Computed values

Within revPBE, cubic double perovskite Ba2CaOsO6 (+0.75% biaxial strain in the (111) plane) is found to have an average volume per atom of 16 Å³ per atom. When unstrained Ba2CaOsO6 (Fm-3m) is measured, the volume is 14.60 Å³/atom (diffraction).